Relaxed structures from a DFT study of interstitial Au in TeO2 (P41212)

They can include metastable forms and reference structures, such as a clean host or a free molecule. Learned potentials proposed many of the starting structures, and made any amorphous part.

A periodic cell (AuO32Te16, charge +3), relaxed in HSE06 with forces of up to 0.46 eV/Å left:
49
Lattice="-9.6885 0 0 0 -9.6885 0 -4.8443 -4.8443 7.7035" pbc="T T T"
Te -9.646 -9.607 0.059
Te -4.604 -9.541 0.07
Te -4.553 -4.815 0.082
Te -9.747 -4.749 0.163
O -8.058 -6.056 0.468
O -2.969 -6.014 0.49
O -8.006 -1.243 0.464
O -3.167 -1.157 0.538
O -8.981 -8.507 1.418
O -4.073 -8.372 1.438
O -4.101 -3.608 1.444
O -8.959 -3.667 1.46
Te -7.329 -7.198 1.754
Te -2.523 -7.162 1.927
Te -7.365 -2.221 1.917
Te -2.601 -2.291 1.95
O -10.715 -5.4 2.196
O -6.08 -5.596 2.323
O -6.092 -10.36 2.379
O -10.926 -10.343 2.415
O -8.406 -6.589 3.25
O -8.515 -11.366 3.318
O -3.569 -6.489 3.292
O -3.671 -11.429 3.36
Te -9.455 -5.016 3.546
Te -9.768 -9.844 3.777
Te -5.097 -5.039 3.819
Te -5.04 -9.887 3.88
O -11.576 -8.712 4.439
O -6.64 -8.681 4.43
O -6.702 -3.826 4.358
O -11.428 -3.602 4.654
O -10.344 -6.164 4.81
O -5.519 -11.105 5.212
O -10.281 -10.97 5.245
O -5.505 -6.254 5.187
Au -11.95 -5.29 5.495
Te -7.107 -12.323 5.764
Te -7.121 -7.502 5.799
Te -11.888 -11.882 5.883
Te -12.074 -7.801 5.938
O -13.473 -8.962 6.32
O -8.445 -9.005 6.321
O -13.385 -4.182 6.29
O -8.464 -4.167 6.302
O -6.018 -12.884 7.205
O -10.954 -12.587 7.334
O -10.918 -8.104 7.309
O -6.077 -7.974 7.313

A periodic cell (AuO32Te16, charge +2, net moment 1 μB), relaxed in HSE06 with forces of up to 0.16 eV/Å left:
49
Lattice="-9.6885 0 0 0 -9.6885 0 -4.8443 -4.8443 7.7035" pbc="T T T"
Te -9.517 -9.444 0.008
Te -9.587 -4.71 0.125
O -7.913 -5.993 0.453
O -3.139 -5.888 0.451
O -7.939 -1.175 0.484
O -3.09 -1.096 0.466
O -8.884 -8.403 1.419
O -4.08 -8.348 1.363
O -8.87 -3.562 1.394
O -4.243 -3.498 1.369
Te -7.265 -7.067 1.849
Te -2.616 -7.046 1.832
Te -7.212 -2.314 1.763
Te -2.64 -2.302 1.834
O -10.852 -5.261 2.324
O -10.822 -10.503 2.381
O -6.086 -10.346 2.389
O -6.037 -5.484 2.392
O -8.35 -11.585 3.305
O -3.666 -11.368 3.264
O -8.36 -6.455 3.274
O -3.635 -6.532 3.289
Te -9.607 -10.218 3.732
Te -4.967 -9.858 3.824
Te -9.936 -4.573 3.802
Te -4.953 -4.988 3.856
Au -9.855 -7.618 3.984
O -11.553 -3.591 4.328
O -6.593 -8.622 4.427
O -6.531 -3.777 4.431
O -11.53 -8.539 4.64
O -10.387 -5.868 5.099
O -10.222 -11.114 5.221
O -5.423 -11.029 5.217
O -5.387 -6.198 5.234
Te -12 -12.184 5.829
Te -7.029 -12.249 5.756
Te -7.02 -7.411 5.784
Te -12.276 -7.428 5.971
O -13.4 -8.957 6.319
O -8.519 -8.852 6.276
O -8.42 -4.066 6.258
O -13.274 -4.039 6.277
O -10.882 -12.768 7.2
O -5.994 -12.749 7.255
O -6.038 -7.986 7.28
O -11.028 -7.852 7.317
Te -9.479 -14.339 7.663
Te -9.565 -9.493 7.665

A periodic cell (AuO32Te16, charge +1), relaxed in HSE06 with forces of up to 0.12 eV/Å left:
49
Lattice="-9.6885 0 0 0 -9.6885 0 -4.8443 -4.8443 7.7035" pbc="T T T"
Te -9.449 -4.659 0.011
Te -4.731 -9.651 0.103
Te -9.55 -9.768 0.166
O -7.974 -6.067 0.538
O -3.047 -6.055 0.466
O -7.82 -1.196 0.454
O -3.115 -1.216 0.49
O -4.055 -8.488 1.395
O -8.834 -3.559 1.41
O -4.073 -3.629 1.462
O -9.05 -8.595 1.557
Te -7.402 -7.176 1.92
Te -2.493 -7.115 1.9
Te -7.289 -2.269 1.899
Te -2.568 -2.272 1.948
O -6.016 -10.196 2.28
O -6.082 -5.647 2.427
O -10.928 -5.494 2.404
O -10.853 -10.425 2.523
O -8.392 -11.36 3.268
O -3.689 -11.298 3.271
O -8.544 -6.65 3.311
O -3.643 -6.582 3.296
Te -4.936 -9.593 3.693
Te -9.639 -9.774 3.77
Te -9.756 -5.068 3.806
Te -4.975 -5.089 3.83
O -6.555 -8.383 4.24
O -11.301 -8.666 4.447
O -6.74 -3.975 4.408
O -11.296 -3.644 4.405
O -5.665 -10.633 5.059
O -10.344 -6.163 5.198
O -9.954 -10.997 5.27
O -5.363 -6.188 5.289
Te -11.496 -12.071 5.742
Au -4.574 -12.121 5.76
Te -11.853 -7.471 5.776
Te -7.019 -7.381 5.773
Te -7.259 -12.644 5.9
O -8.592 -4.32 6.224
O -13.14 -9.045 6.321
O -8.301 -8.939 6.307
O -13.383 -4.099 6.518
O -10.741 -7.935 7.225
O -5.898 -7.95 7.167
O -10.712 -12.791 7.262
O -6.342 -13.283 7.441
Te -9.418 -9.514 7.687

A periodic cell (AuO32Te16, net moment 1 μB), relaxed in HSE06 with forces of up to 0.14 eV/Å left:
49
Lattice="-9.6885 0 0 0 -9.6885 0 -4.8443 -4.8443 7.7035" pbc="T T T"
Te -4.636 -9.65 0.026
Te -9.573 -9.555 0.033
Te -9.563 -4.675 0.031
Te -4.326 -3.97 0.138
O -7.993 -5.95 0.589
O -2.998 -5.987 0.579
O -3.249 -1.248 0.642
O -7.983 -1.099 0.619
O -4.175 -8.392 1.337
O -9.062 -8.353 1.352
O -9.141 -3.48 1.419
Te -7.46 -7.137 1.939
Te -2.535 -7.143 1.964
O -4.523 -3.633 1.986
Te -7.444 -2.262 1.994
Te -2.413 -2.159 2.112
O -10.917 -10.439 2.348
O -5.955 -10.482 2.405
O -10.915 -5.606 2.466
O -6.238 -5.612 2.56
O -3.69 -6.612 3.339
O -8.572 -6.648 3.389
O -8.412 -11.362 3.47
O -3.515 -11.345 3.551
Te -4.966 -9.822 3.847
Te -5.006 -5.002 3.802
Te -9.844 -5.042 3.879
Te -9.699 -9.722 4.042
O -6.505 -8.437 4.09
O -11.533 -3.765 4.268
O -6.567 -3.653 4.357
O -11.392 -8.508 4.503
O -10.496 -11.043 5.131
O -5.583 -10.863 5.274
O -5.606 -6.153 5.252
O -10.37 -6.096 5.316
O -8.621 -9.146 5.555
Te -7.102 -7.429 5.561
Te -12.159 -12.384 5.664
Te -7.118 -12.278 5.785
Te -11.983 -7.384 5.85
O -13.307 -4.267 6.266
O -8.375 -4.229 6.322
O -13.224 -8.943 6.387
O -10.961 -12.951 7.035
O -6.139 -8.185 6.984
O -5.97 -12.819 7.157
O -10.844 -7.798 7.328
Au -10.114 -11.049 7.491

A periodic cell (AuO32Te16, charge -1), relaxed in HSE06 with forces of up to 0.21 eV/Å left:
49
Lattice="-9.6885 0 0 0 -9.6885 0 -4.8443 -4.8443 7.7035" pbc="T T T"
Te -9.554 -9.543 0.018
Te -9.611 -4.631 0.1
Te -4.34 -4.196 0.162
O -2.791 -5.911 0.532
O -3.297 -1.344 0.545
O -7.947 -1.106 0.586
O -8.154 -5.901 0.733
O -4.096 -8.427 1.284
O -9.01 -8.377 1.358
O -9.172 -3.415 1.474
Te -2.505 -7.101 1.914
Te -7.469 -7.084 2.001
Te -7.425 -2.246 1.981
Te -2.371 -2.124 2.027
O -10.917 -10.379 2.139
O -4.526 -3.797 2.059
O -5.927 -10.454 2.402
O -10.864 -5.626 2.501
O -6.376 -5.539 2.698
O -3.757 -6.561 3.207
O -8.353 -11.281 3.447
O -3.482 -11.305 3.466
O -8.599 -6.704 3.471
Te -4.972 -4.927 3.748
Te -4.95 -9.795 3.851
Te -9.836 -5.041 3.932
Te -9.701 -9.728 4.059
O -6.492 -8.436 4.15
O -11.586 -3.857 4.235
O -6.527 -3.554 4.356
O -11.411 -8.545 4.588
O -10.536 -11.203 4.859
O -5.543 -10.839 5.285
O -5.63 -6.125 5.286
O -10.36 -6.093 5.369
Te -12.127 -12.366 5.578
O -8.679 -9.285 5.577
Te -7.056 -7.354 5.595
Te -7.105 -12.233 5.802
Te -11.972 -7.406 5.94
O -13.327 -4.219 6.249
O -8.346 -4.24 6.283
O -13.236 -8.93 6.472
O -10.975 -13.022 6.951
O -6.138 -8.091 7.053
O -5.976 -12.801 7.183
O -10.82 -7.795 7.383
Au -10.312 -11.154 7.561
Te -9.46 -14.513 7.688

A periodic cell (AuO32Te16, charge -2, net moment 1 μB), relaxed in HSE06 with forces of up to 0.11 eV/Å left:
49
Lattice="-9.6885 0 0 0 -9.6885 0 -4.8443 -4.8443 7.7035" pbc="T T T"
Te -4.541 -4.264 0.028
Te -9.664 -4.654 0.093
Te -4.482 -9.557 0.183
Au -5.355 -6.84 0.211
O -7.904 -1.145 0.512
O -3.125 -6.229 0.65
O -3.472 -1.444 0.631
O -8.179 -5.811 0.87
O -8.97 -8.453 1.426
O -9.245 -3.326 1.367
O -3.944 -8.662 1.763
O -4.492 -3.689 1.813
Te -7.479 -2.245 1.944
Te -7.481 -7.076 2.079
Te -2.392 -7.096 2.135
Te -2.572 -2.376 2.115
O -11.056 -10.549 2.417
O -6.033 -10.426 2.384
O -10.944 -5.498 2.375
O -6.171 -5.609 2.719
O -8.495 -11.26 3.353
O -3.704 -11.441 3.483
O -8.565 -6.708 3.519
O -3.564 -6.55 3.489
Te -4.951 -9.841 3.818
Te -9.852 -9.723 3.789
O -11.62 -3.509 3.871
Te -4.981 -4.931 3.971
Te -10.092 -4.758 3.985
O -6.371 -8.256 4.066
O -6.591 -3.627 4.436
O -11.58 -8.624 4.481
O -10.31 -10.89 5.141
O -10.635 -6.174 5.083
O -5.757 -10.782 5.22
O -8.57 -8.956 5.431
O -5.406 -5.972 5.444
Te -7.288 -7.496 5.521
Te -12.104 -7.424 5.8
O -10.274 -3.76 5.796
Te -7.053 -12.255 5.904
Te -11.712 -12.191 5.862
O -13.295 -9.02 6.44
O -12.96 -4.148 6.421
O -7.852 -13.947 6.81
O -6.293 -8.262 6.943
O -5.622 -12.601 7.071
O -10.88 -7.878 7.224
Te -14.292 -14.314 7.636

A periodic cell (AuO32Te16, charge -3), relaxed in HSE06 with forces of up to 0.17 eV/Å left:
49
Lattice="-9.6885 0 0 0 -9.6885 0 -4.8443 -4.8443 7.7035" pbc="T T T"
Au -5.292 -6.738 0.117
Te -9.631 -4.68 0.095
Te -4.518 -4.15 0.078
Te -4.596 -9.37 0.179
O -3.082 -6.287 0.636
O -7.91 -1.146 0.571
O -3.494 -1.334 0.669
O -8.155 -5.86 0.845
O -8.979 -8.456 1.412
O -9.216 -3.368 1.379
O -3.946 -8.646 1.847
O -4.551 -3.602 1.906
Te -2.629 -2.294 2.048
Te -7.438 -2.244 1.984
Te -7.441 -7.094 2.081
Te -2.423 -7.151 2.152
O -10.958 -5.531 2.342
O -11.041 -10.539 2.361
O -6.028 -10.434 2.435
O -6.18 -5.597 2.682
O -8.489 -11.272 3.37
O -3.651 -11.371 3.528
O -8.547 -6.718 3.502
O -3.579 -6.518 3.495
Te -4.922 -9.831 3.85
Te -9.831 -9.728 3.793
Te -10.118 -4.778 3.93
O -11.664 -3.575 3.891
Te -5.015 -4.938 3.97
O -6.4 -8.258 4.054
O -6.649 -3.617 4.431
O -11.569 -8.632 4.522
O -10.638 -6.204 5.036
O -10.367 -10.948 5.066
O -5.716 -10.789 5.246
O -8.556 -9.093 5.369
O -5.519 -5.999 5.407
Te -7.322 -7.561 5.538
Te -11.709 -12.257 5.828
Te -12.088 -7.405 5.816
O -10.243 -3.804 5.762
Te -7.062 -12.248 5.924
O -12.929 -4.227 6.442
O -13.242 -9.033 6.472
O -7.876 -13.882 6.859
O -6.22 -8.28 6.893
O -5.586 -12.648 7.016
O -10.868 -7.767 7.242
Te -14.289 -14.345 7.651

A periodic cell (AuO32Te16, charge +3), relaxed in DD-RSH-CAM with forces of up to 0.13 eV/Å left:
49
Lattice="-9.6885 0 0 0 -9.6885 0 -4.8443 -4.8443 7.7035" pbc="T T T"
Te -9.629 -9.589 0.054
Te -4.575 -9.52 0.079
Te -4.527 -4.799 0.086
Te -9.719 -4.715 0.147
O -8.055 -6.025 0.491
O -2.981 -5.994 0.519
O -8.007 -1.216 0.488
O -3.179 -1.131 0.572
O -8.971 -8.485 1.38
O -4.05 -8.348 1.419
O -8.969 -3.639 1.434
O -4.082 -3.588 1.416
Te -7.358 -7.172 1.752
Te -2.541 -7.135 1.934
Te -7.391 -2.201 1.919
Te -2.622 -2.273 1.952
O -10.721 -5.405 2.206
O -6.12 -10.381 2.411
O -6.115 -5.61 2.361
O -10.954 -10.356 2.452
O -8.439 -6.603 3.222
O -3.698 -11.422 3.331
O -8.542 -11.349 3.29
O -3.58 -6.467 3.275
Te -9.479 -5.05 3.535
Te -9.785 -9.865 3.774
Te -5.127 -5.057 3.826
Te -5.061 -9.917 3.88
O -6.692 -3.855 4.391
O -11.555 -8.725 4.475
O -6.624 -8.717 4.459
O -11.429 -3.606 4.67
O -10.355 -6.158 4.801
O -5.534 -11.139 5.18
O -10.278 -10.987 5.22
O -5.529 -6.284 5.156
Au -11.949 -5.3 5.499
Te -7.084 -12.349 5.768
Te -7.105 -7.527 5.79
Te -11.847 -11.892 5.873
Te -12.056 -7.8 5.943
O -8.421 -9.004 6.346
O -13.389 -4.208 6.298
O -8.434 -4.155 6.336
O -13.445 -8.944 6.351
O -5.99 -12.898 7.173
O -10.938 -12.589 7.306
O -10.898 -8.113 7.289
O -6.053 -7.984 7.271

A periodic cell (AuO32Te16, charge +2, net moment 1 μB), relaxed in DD-RSH-CAM with forces of up to 0.20 eV/Å left:
49
Lattice="-9.6885 0 0 0 -9.6885 0 -4.8443 -4.8443 7.7035" pbc="T T T"
Te -9.489 -9.413 0.012
Te -9.56 -4.696 0.113
O -7.912 -5.959 0.482
O -3.17 -5.856 0.482
O -7.943 -1.151 0.524
O -3.103 -1.075 0.503
O -4.065 -8.318 1.335
O -4.246 -3.467 1.343
O -8.876 -8.367 1.398
O -8.87 -3.542 1.365
Te -7.272 -7.034 1.85
Te -2.641 -7.014 1.828
Te -7.24 -2.288 1.782
Te -2.673 -2.291 1.835
O -10.845 -10.535 2.403
O -6.116 -10.364 2.43
O -6.048 -5.488 2.417
O -10.875 -5.269 2.35
O -3.693 -11.364 3.243
O -8.363 -6.453 3.249
O -8.38 -11.569 3.286
O -3.66 -6.517 3.264
Te -9.64 -10.245 3.73
Te -4.994 -9.891 3.832
Te -9.975 -4.583 3.801
Te -4.97 -5.004 3.857
Au -9.822 -7.632 3.981
O -11.558 -3.607 4.353
O -6.574 -8.644 4.458
O -6.521 -3.8 4.452
O -11.507 -8.532 4.638
O -10.383 -5.886 5.068
O -10.235 -11.145 5.195
O -5.441 -11.06 5.194
O -5.407 -6.22 5.197
Te -7.005 -12.282 5.758
Te -11.987 -12.21 5.835
Te -6.996 -7.425 5.781
Te -12.253 -7.455 5.957
O -13.37 -8.968 6.335
O -8.503 -8.833 6.301
O -8.387 -4.067 6.289
O -13.246 -4.029 6.307
O -10.853 -12.788 7.163
O -5.966 -12.765 7.226
O -6.002 -8.001 7.24
O -11.026 -7.858 7.288
Te -9.456 -14.318 7.669
Te -9.557 -9.461 7.666

A periodic cell (AuO32Te16, charge +1), relaxed in DD-RSH-CAM with forces of up to 0.18 eV/Å left:
49
Lattice="-9.6885 0 0 0 -9.6885 0 -4.8443 -4.8443 7.7035" pbc="T T T"
Te -9.426 -4.634 0.015
Te -4.71 -9.632 0.104
Te -9.526 -9.746 0.154
O -3.063 -6.026 0.499
O -7.824 -1.17 0.477
O -3.122 -1.183 0.518
O -7.994 -6.055 0.564
O -4.045 -8.468 1.365
O -4.063 -3.595 1.432
O -8.812 -3.53 1.381
O -9.052 -8.583 1.527
Te -7.438 -7.168 1.919
Te -2.521 -7.089 1.907
Te -7.304 -2.234 1.9
Te -2.593 -2.241 1.95
O -6.041 -10.196 2.303
O -10.951 -5.515 2.439
O -6.122 -5.675 2.462
O -10.875 -10.431 2.552
O -8.418 -11.342 3.242
O -3.716 -11.278 3.248
O -8.57 -6.655 3.29
O -3.675 -6.568 3.268
Te -4.973 -9.604 3.698
Te -9.667 -9.799 3.777
Te -9.772 -5.102 3.807
Te -5.003 -5.114 3.825
O -6.559 -8.398 4.264
O -6.719 -3.996 4.446
O -11.257 -3.667 4.432
O -11.284 -8.69 4.481
O -5.66 -10.654 5.041
O -9.965 -11.012 5.243
O -10.348 -6.192 5.177
O -5.376 -6.213 5.259
Te -11.469 -12.094 5.738
Au -4.549 -12.113 5.748
Te -11.828 -7.494 5.78
Te -6.998 -7.399 5.773
Te -7.255 -12.677 5.905
O -8.576 -4.331 6.246
O -8.277 -8.931 6.335
O -13.111 -9.035 6.354
O -13.376 -13.779 6.521
O -5.867 -7.966 7.13
O -10.674 -12.799 7.232
O -10.713 -7.94 7.198
O -6.316 -13.292 7.401
Te -9.399 -9.489 7.688

A periodic cell (AuO32Te16, net moment 1 μB), relaxed in DD-RSH-CAM with forces of up to 0.17 eV/Å left:
49
Lattice="-9.6885 0 0 0 -9.6885 0 -4.8443 -4.8443 7.7035" pbc="T T T"
Te -4.613 -9.633 0.024
Te -9.546 -9.525 0.029
Te -9.539 -4.649 0.036
Te -4.367 -3.934 0.155
O -3.031 -5.991 0.627
O -7.996 -5.889 0.635
O -3.271 -1.242 0.654
O -7.995 -1.047 0.673
O -4.174 -8.393 1.328
O -9.057 -8.302 1.307
O -9.156 -3.44 1.39
Te -7.488 -7.112 1.935
Te -2.569 -7.142 1.984
O -4.598 -3.618 1.96
Te -7.46 -2.223 2.004
Te -2.425 -2.131 2.1
O -10.919 -10.454 2.334
O -5.966 -10.506 2.418
O -10.948 -5.643 2.504
O -6.243 -5.647 2.583
O -3.711 -6.619 3.346
O -8.589 -6.645 3.365
O -8.406 -11.339 3.479
O -3.528 -11.335 3.515
Te -4.977 -9.855 3.839
Te -5.039 -5.037 3.819
Te -9.868 -5.073 3.878
Te -9.696 -9.732 4.064
O -6.491 -8.452 4.086
O -11.506 -3.774 4.285
O -6.563 -3.689 4.37
O -11.36 -8.517 4.546
O -10.506 -11.035 5.122
O -5.595 -10.9 5.231
O -5.633 -6.174 5.234
O -10.389 -6.109 5.306
O -8.603 -9.161 5.524
Te -7.1 -7.476 5.542
Te -12.119 -12.408 5.666
Te -7.088 -12.299 5.772
Te -11.968 -7.398 5.855
O -13.265 -4.263 6.29
O -13.195 -8.92 6.424
O -8.348 -4.211 6.354
O -6.128 -8.224 6.929
O -10.915 -12.935 7.005
O -5.926 -12.832 7.103
O -10.842 -7.79 7.321
Au -10.056 -11.042 7.481

A periodic cell (AuO32Te16, charge -1), relaxed in DD-RSH-CAM with forces of up to 0.19 eV/Å left:
49
Lattice="-9.6885 0 0 0 -9.6885 0 -4.8443 -4.8443 7.7035" pbc="T T T"
Te -9.537 -9.52 0.015
Te -9.582 -4.599 0.125
Te -4.358 -4.184 0.182
O -3.311 -1.319 0.534
O -2.818 -5.914 0.557
O -7.968 -1.06 0.657
O -8.156 -5.84 0.806
O -4.097 -8.417 1.253
O -9.026 -8.322 1.315
O -9.186 -3.379 1.472
Te -2.534 -7.092 1.915
Te -7.506 -7.079 2.005
Te -7.447 -2.209 2.012
Te -2.366 -2.067 1.992
O -10.92 -10.349 2.095
O -4.58 -3.838 2.066
O -5.956 -10.466 2.427
O -10.881 -5.676 2.522
O -6.373 -5.603 2.731
O -3.779 -6.543 3.18
O -3.496 -11.27 3.395
O -8.363 -11.262 3.47
O -8.614 -6.713 3.462
Te -4.98 -4.941 3.725
Te -4.962 -9.819 3.843
Te -9.86 -5.078 3.925
Te -9.715 -9.741 4.1
O -6.483 -8.466 4.193
O -11.574 -3.898 4.239
O -6.527 -3.577 4.346
O -11.384 -8.564 4.651
O -10.596 -11.218 4.803
O -5.537 -10.879 5.242
O -5.624 -6.133 5.27
O -10.37 -6.11 5.355
Te -12.114 -12.411 5.556
O -8.711 -9.324 5.596
Te -7.001 -7.355 5.6
Te -7.075 -12.251 5.777
Te -11.945 -7.417 5.965
O -13.276 -4.234 6.289
O -8.323 -4.231 6.294
O -13.196 -8.91 6.534
O -10.928 -13.009 6.885
O -6.086 -8.078 7.042
O -5.941 -12.82 7.121
O -10.792 -7.781 7.389
Au -10.323 -11.15 7.543
Te -9.442 -14.488 7.667

A periodic cell (AuO32Te16, charge -2, net moment 1 μB), relaxed in DD-RSH-CAM with forces of up to 0.17 eV/Å left:
49
Lattice="-9.6885 0 0 0 -9.6885 0 -4.8443 -4.8443 7.7035" pbc="T T T"
Te -9.453 -9.452 0.025
Te -9.566 -4.653 0.084
Te -4.49 -9.561 0.152
Au -5.347 -6.858 0.232
O -3.195 -6.298 0.631
O -3.478 -1.399 0.59
O -7.978 -1.125 0.601
O -8.188 -5.866 0.895
O -9.161 -3.387 1.391
O -9.025 -8.442 1.511
O -3.981 -8.698 1.724
O -4.37 -3.578 1.797
Te -7.507 -2.259 1.969
Te -7.515 -7.08 2.143
Te -2.413 -7.12 2.081
Te -2.706 -2.475 2.066
O -10.945 -5.575 2.269
O -6.098 -10.429 2.442
O -11.041 -10.502 2.474
O -6.109 -5.607 2.644
O -3.72 -11.365 3.407
O -8.543 -11.349 3.361
O -3.571 -6.553 3.422
O -8.52 -6.617 3.567
O -11.801 -3.625 3.71
Te -4.973 -9.866 3.808
Te -9.931 -9.819 3.776
Te -4.944 -4.971 3.913
Te -10.24 -4.722 3.884
O -6.479 -8.327 4.168
O -11.552 -8.645 4.484
O -6.521 -3.686 4.482
O -10.758 -6.174 4.922
O -10.318 -10.904 5.196
O -5.673 -10.855 5.212
O -5.367 -6.061 5.338
Te -7.104 -7.356 5.615
O -10.43 -3.803 5.685
O -8.523 -8.769 5.796
Te -12.051 -7.42 5.76
Te -7.008 -12.28 5.892
Te -11.741 -12.18 5.976
O -12.983 -13.798 6.545
O -13.119 -9.046 6.534
O -7.92 -13.903 6.755
O -6.064 -8.125 6.956
O -5.664 -12.625 7.123
O -10.745 -7.709 7.14
Te -9.347 -9.018 7.576

A periodic cell (AuO32Te16, charge -3), relaxed in DD-RSH-CAM with forces of up to 0.15 eV/Å left:
49
Lattice="-9.6885 0 0 0 -9.6885 0 -4.8443 -4.8443 7.7035" pbc="T T T"
Te -4.534 -4.106 0.042
Au -5.354 -6.724 0.146
Te -9.589 -4.66 0.09
Te -4.534 -9.454 0.198
O -7.932 -1.067 0.57
O -3.193 -6.23 0.694
O -3.487 -1.28 0.69
O -8.158 -5.736 1.061
O -9.226 -3.287 1.308
O -8.944 -8.363 1.4
O -4.01 -8.61 1.791
O -4.502 -3.58 1.849
Te -7.487 -2.232 1.912
Te -7.429 -7.051 2.139
Te -2.445 -7.101 2.13
Te -2.634 -2.373 2.06
O -10.938 -5.567 2.319
O -6.055 -10.448 2.428
O -11.073 -10.622 2.475
O -6.141 -5.607 2.757
O -8.498 -11.306 3.319
O -3.722 -11.425 3.439
O -3.549 -6.538 3.505
O -8.467 -6.788 3.611
O -11.679 -3.544 3.716
Te -4.924 -9.881 3.803
Te -9.85 -9.82 3.786
Te -10.206 -4.747 3.913
Te -5.002 -4.927 4.029
O -6.302 -8.291 4.089
O -6.587 -3.626 4.471
O -11.515 -8.691 4.573
O -10.737 -6.22 4.92
O -10.276 -11.021 5.094
O -5.675 -10.851 5.202
O -8.446 -9.204 5.313
Te -7.31 -7.694 5.531
O -5.443 -5.942 5.469
O -10.446 -3.873 5.718
Te -12.076 -7.429 5.779
Te -11.727 -12.197 5.904
Te -7.031 -12.215 5.893
O -13.026 -4.11 6.449
O -13.14 -9.073 6.539
O -7.958 -13.822 6.798
O -6.127 -8.37 6.841
O -5.674 -12.61 7.091
O -10.813 -7.668 7.18
Te -14.299 -14.266 7.689

A periodic cell (AuO32Te16, atomic moments summing to 0.8 μB), relaxed in r2SCAN with forces of up to 0.16 eV/Å left:
49
Lattice="-9.6885 0 0 0 -9.6885 0 -4.8443 -4.8443 7.7035" pbc="T T T"
Te -4.649 -9.672 0.016
Te -9.592 -9.572 0.027
Te -9.588 -4.684 0.04
Te -4.356 -3.973 0.142
O -3.003 -5.998 0.594
O -8.004 -5.927 0.613
O -3.242 -1.282 0.609
O -7.973 -1.085 0.62
O -4.187 -8.413 1.35
O -9.081 -8.35 1.349
O -9.179 -3.466 1.429
Te -7.457 -7.153 1.945
Te -2.523 -7.171 1.972
O -4.581 -3.622 1.998
Te -7.427 -2.263 1.991
Te -2.374 -2.171 2.085
O -10.872 -10.434 2.27
O -5.942 -10.478 2.392
O -10.912 -5.611 2.463
O -6.249 -5.624 2.592
O -8.584 -6.684 3.403
O -3.68 -6.639 3.364
O -8.391 -11.344 3.486
O -3.471 -11.323 3.535
Te -4.938 -9.805 3.837
Te -4.994 -4.979 3.808
Te -9.831 -5.036 3.881
Te -9.677 -9.713 4.054
O -6.494 -8.411 4.081
O -11.543 -3.764 4.247
O -6.572 -3.647 4.346
O -11.406 -8.507 4.506
O -10.487 -11.052 5.119
O -5.557 -10.865 5.261
O -10.374 -6.089 5.33
O -5.583 -6.14 5.283
O -8.591 -9.163 5.573
Te -7.11 -7.4 5.56
Te -12.174 -12.382 5.657
Te -7.122 -12.256 5.782
Te -12.02 -7.371 5.847
O -13.301 -4.285 6.25
O -8.368 -4.227 6.318
O -13.237 -8.951 6.386
O -10.96 -12.969 7.024
O -6.166 -8.167 7.002
O -5.951 -12.799 7.147
O -10.871 -7.789 7.342
Au -10.13 -11.059 7.51

A periodic cell (AuO32Te16, charge +2, atomic moments summing to 0.9 μB), relaxed in r2SCAN with forces of up to 0.14 eV/Å left:
49
Lattice="-9.6885 0 0 0 -9.6885 0 -4.8443 -4.8443 7.7035" pbc="T T T"
Te -9.705 -9.496 0.076
Te -4.653 -9.493 0.076
Te -4.64 -4.733 0.096
Te -9.76 -4.756 0.165
O -8.068 -5.99 0.531
O -8.067 -1.135 0.499
O -3.015 -5.924 0.555
O -3.163 -1.098 0.551
O -9.028 -3.586 1.435
O -9.061 -8.404 1.475
O -4.13 -8.321 1.455
O -4.19 -3.505 1.46
Te -7.346 -7.158 1.801
Te -7.422 -2.186 1.91
Te -2.531 -7.099 1.962
Te -2.612 -2.247 1.974
O -10.771 -5.415 2.33
O -10.928 -10.319 2.442
O -6.125 -10.294 2.371
O -6.084 -5.532 2.362
O -8.399 -6.574 3.314
O -3.608 -6.479 3.348
O -3.702 -11.353 3.369
O -8.525 -11.329 3.351
Te -9.491 -4.998 3.664
Te -9.775 -9.745 3.798
Te -5.077 -9.811 3.873
Te -5.065 -4.973 3.85
O -11.585 -8.697 4.403
O -6.703 -8.607 4.414
O -6.716 -3.767 4.394
O -11.423 -3.43 4.506
O -10.248 -6.117 4.995
O -5.571 -11.034 5.208
O -5.507 -6.19 5.215
O -10.223 -10.853 5.311
Au -11.945 -5.189 5.646
Te -7.168 -12.235 5.774
Te -11.866 -11.816 5.824
Te -7.152 -7.425 5.815
Te -12.209 -7.781 5.898
O -13.466 -9.167 6.311
O -8.47 -4.11 6.318
O -13.456 -4.007 6.345
O -8.456 -8.933 6.361
O -6.082 -12.749 7.255
O -10.941 -12.553 7.304
O -10.99 -8.087 7.269
O -6.029 -7.931 7.26

A periodic cell (AuO32Te16, charge +2, atomic moments summing to 0.9 μB), relaxed in r2SCAN with forces of up to 0.11 eV/Å left:
49
Lattice="-9.6885 0 0 0 -9.6885 0 -4.8443 -4.8443 7.7035" pbc="T T T"
Te -4.784 -9.6 0.047
Te -9.558 -4.612 0.004
Te -9.551 -0.179 0.193
O -8.073 -6.076 0.514
O -3.177 -6.007 0.47
O -7.985 -1.284 0.524
O -3.229 -1.185 0.49
O -4.18 -8.459 1.404
O -9.113 -8.596 1.537
O -8.982 -3.597 1.494
O -4.205 -3.583 1.482
Te -7.437 -7.151 1.895
Te -2.586 -7.081 1.879
Te -2.661 -2.273 1.941
Te -7.377 -2.332 2.038
O -10.965 -10.322 2.43
O -6.137 -10.287 2.375
O -11.031 -5.471 2.404
O -6.21 -5.544 2.397
O -8.557 -11.321 3.305
O -3.731 -11.342 3.345
O -8.619 -6.68 3.296
O -3.761 -6.567 3.29
Te -9.778 -9.607 3.686
Te -5.032 -9.665 3.768
Te -9.798 -5.042 3.765
Te -5.024 -5.041 3.769
O -6.834 -3.597 4.24
O -11.456 -8.499 4.311
O -6.637 -8.451 4.308
O -11.319 -3.547 4.298
O -10.184 -10.761 5.237
O -5.67 -10.752 5.205
O -10.418 -6.083 5.201
O -5.541 -6.068 5.236
Te -7.555 -12.364 5.717
Te -11.595 -12.002 5.656
Te -11.952 -7.377 5.758
Te -7.133 -7.359 5.784
Au -4.492 -12.251 5.927
O -8.522 -4.302 6.231
O -13.191 -8.999 6.34
O -8.334 -8.942 6.343
O -13.267 -4.259 6.572
O -6.253 -12.854 7.02
O -10.697 -12.659 7.149
O -10.782 -7.86 7.163
O -5.93 -7.832 7.177
Te -9.549 -9.464 7.677
